Computed values

compound & symmetry & case & observed & method & remark & result \\
\hline
Cu2HgSiTe3Se & Cm, monoclinic & N atom occupying a Te lattice site, 4b site (0.13, 0.23, 0.76), under growth conditions most favorable to the defect & - & r2SCAN+rVV10 with HSE06 band edges & - & formation energy ΔE_f with the Fermi level at the center of the bandgap 3.29 eV \\
Sc4InN3 & P6_3/mmc, hexagonal & - & - & r2SCAN & - & V/N 14.2 Å3/atom \\
o-HfO2 & Pca2_1, orthorhombic & La atom occupying a Hf lattice site & - & r2SCAN with HSE06 band edges & - & unpaired electron count at charge +1 0.00; unpaired electron count at charge 0 1; unpaired electron count at charge -1 0.00 \\
β-BaP2O6 & - & - & volume 13.95 Å³/atom (293 K, diffraction) & r2SCAN & - & V/N 14.1 Å3/atom \\
Sc2Ti2O7(111) surface & C2/m, monoclinic & terminated by O over O and Sc & - & r2SCAN & - & occupied surface-state energy relative to the VBM 0.15 eV; mean in-plane tensile surface stress 0.6 N/m \\
Ba2SrO3 & Immm, orthorhombic & La atom occupying a Ba lattice site & - & r2SCAN with HSE06 band edges & further charges may be stable & transition level ε(0/+) measured from the VBM 3.54 eV; transition level ε(0/+) measured down from the CBM 0.00 eV \\
Ba3Lu2O7(101) surface & I4/mmm, tetragonal & terminated by a half-occupied layer of Ba over O & - & r2SCAN & - & electron work function 3.74 eV \\
oldhamite (CaS) & - & F atom occupying a S lattice site, optimal growth conditions for forming the defect & - & r2SCAN with HSE06 band edges & - & formation energy ΔE_f with the Fermi level at the center of the bandgap -0.41 eV \\
MgAs2 & I4_122, tetragonal & O atom occupying an As lattice site & - & r2SCAN with HSE06 band edges & - & unpaired electron count at charge +1 0.00; unpaired electron count at charge 0 1; unpaired electron count at charge -1 0.00 \\
InGaZnO4 & P2/m, monoclinic & defect pair of a H interstitial defect and a H interstitial defect, ordered arrangement of the alloy atoms & - & PBE0 & at or just beyond a band edge in HSE06 & transition level ε(0/2+) measured from the VBM 3.43 eV; transition level ε(0/2+) measured down from the CBM 0.25 eV \\
BN & F-43m & O on N's site, in the growth that favours it most & - & r2SCAN with HSE06 band edges & further charges may be stable & formation energy ΔE_f with the Fermi level at the center of the bandgap 1.33 eV \\
InGeSe3(0001) surface & P-31m, trigonal & terminated by 3 Se over Ge & - & r2SCAN+rVV10 & - & specific surface energy 0.14 J/m2 \\
RhPS(001) surface & Pca2_1, orthorhombic & terminated by P over Rh, from the bulk band edges & - & HSE06 & - & VBM depth below vacuum 6.68 eV \\
cubic diamond (C) & - & defect pair of substitutional Ge and substitutional Sn & - & r2SCAN & Ge_C–Sn_C(0) may not be converged & E(d = 2.52 Å) − E(nearest pair) for q = 0 (lowest found) -3.62 eV; E(d = 2.95 Å) − E(nearest pair) for q = 0 (lowest found) -3.97 eV; E(d = 3.56 Å) − E(nearest pair) for q = 0 (lowest found) -3.55 eV \\
norsethite BaMg(CO3)2 & R-3c, rhombohedral & O vacancy, optimal growth conditions for forming the defect & - & r2SCAN with HSE06 band edges & - & formation energy at the VBM for charge state +2 -3.06 eV; formation energy at the VBM for charge state +1 -0.21 eV; formation energy at the VBM for charge state 0 2.31 eV; formation energy at the VBM for charge state -1 7.59 eV; formation energy at the VBM for charge state -2 13.79 eV \\
AgAu2GeS4 & I222, orthorhombic & - & - & r2SCAN+rVV10 & - & d_interlayer (bulk) 4.33 angstrom; d_min (interlayer, atom to atom) 3.28 angstrom \\
ordered CdTe0.25Se0.75 & Pmm2, orthorhombic & Te-on-Se antisite defect, 2g (0, 0.26, 0.78), in the defect's most favourable growth limit & - & r2SCAN+rVV10 with HSE06 band edges & - & formation energy at the VBM for charge state 0 0.01 eV \\
InSbSe3(103) surface & Pnma, orthorhombic & terminated by a half-occupied layer of Se over Se, In, Sb, Se, Sb, InSe, a half-occupied layer of Se and Se & - & r2SCAN+rVV10 & - & specific surface energy 0.35 J/m2 \\
GaV2O6 & Cm, monoclinic & - & - & r2SCAN+U & - & first-neighbor distance r(V–O) 1.66 angstrom; first-neighbor distance r(Ga–O) 1.88 angstrom \\
SrBeF4(001) surface & P2_1/c, monoclinic & terminated by F over F, Sr and BeF, from the bulk band edges & - & HSE06 & - & electron affinity (EA) 0.41 eV \\
SiSeS & Cmmm, orthorhombic & F atom occupying a S lattice site, optimal growth conditions for forming the defect & - & r2SCAN+rVV10 with HSE06 band edges & - & formation energy at the VBM for charge state +1 0.39 eV; formation energy at the VBM for charge state 0 1.52 eV; formation energy at the VBM for charge state -1 3.04 eV \\
rock salt GeSe(100) surface & - & terminated by GeSe over GeSe & - & r2SCAN & - & mean in-plane tensile surface stress -0.6 N/m \\
V2P4S13 & P-1 & (011) surface, ending in 2 S over 2 S and S, from the bulk band edges & - & r2SCAN+rVV10 & - & VBM depth below vacuum 5.97 eV \\
Ca3Al2O6 & I4/mmm & interstitial Ca & - & r2SCAN with HSE06 band edges & further charges may be stable & transition level ε(+/2+) measured from the VBM 3.31 eV; transition level ε(+/2+) measured down from the CBM 0.90 eV; transition level ε(0/+) measured from the VBM 3.75 eV; transition level ε(0/+) measured down from the CBM 0.46 eV \\
Wadsley–Roth Nb9O21(PO4) & I-4, tetragonal & N atom occupying an O lattice site, 8g site at (0.05, 0.12, -0.0) & - & r2SCAN with HSE06 band edges & By its imaginary polar vibration the perfect crystal would distort at 0 K, and these numbers are for the undistorted form & unpaired electron count at charge +3 0.00; unpaired electron count at charge +2 1; unpaired electron count at charge +1 0.00; unpaired electron count at charge -1 0.00 \\
MnCrF5 & C2/c & neutral Mn vacancy, Mn-rich & - & r2SCAN+U & - & formation energy E_f 6.98 eV \\
M-type YTaO4 & - & - & - & r2SCAN with HSE06 band edges & only lower bounds & p-type doping limit above the VBM 1.19 eV; n-type pinning energy below the conduction band minimum 0.49 eV \\
3C-SiC & F-43m & B on C's site next to N on C's site & - & HSE06 & - & transition level ε(0/+) measured from the VBM 0.29 eV; transition level ε(0/+) measured down from the CBM 1.94 eV \\
Tl3Cu3Ta2S8 & C2 & Eu on Cu's site, site 4c at 0.13 0.25 0.68 & - & r2SCAN+rVV10 with HSE06 band edges & - & transition level ε(0/+) measured from the VBM 2.31 eV; transition level ε(0/+) measured down from the CBM 0.31 eV \\
BiCuW2O8 & P-1 & Bi vacancy & - & HSE06 & - & transition level ε(3-/2-) measured from the VBM 0.60 eV; transition level ε(3-/2-) measured down from the CBM 1.75 eV \\
Cs2SO4 & Pnma, orthorhombic & F atom occupying an O lattice site, on the 4c site with fractional coordinates (0.44, 0.25, 0.59) & - & DD-RSH-CAM & - & transition level ε(-/+) measured from the VBM 5.84 eV; transition level ε(-/+) measured down from the CBM 4.08 eV \\
Sc2S(001) surface & P4/nmm, tetragonal & terminated by S over Sc & - & r2SCAN & - & specific surface energy 0.57 J/m2 \\